Calculated properties

At the RPBE level, orthorhombic Sb₂S₃ (remark: it relaxed far from the starting structure) shows an average volume per atom of 34.0 Å3/atom. When it is measured, the volume is 24.16 Å³/atom (diffraction).